perovskite NdNiO3 (Pnma): theory against experiment

Volume
- calculated, GGA-PBE: 11.35 Å³/atom
- calculated, PBE+U: 11.55 Å³/atom
- calculated, r²SCAN+U: 11.15 Å³/atom
- calculated, r²SCAN: 11.03 Å³/atom
- measured: 11.02 Å³/atom (diffraction)
- measured: 11.03 Å³/atom (diffraction)
- measured: 11.04 Å³/atom (diffraction)
- measured: 11.03 Å³/atom (diffraction)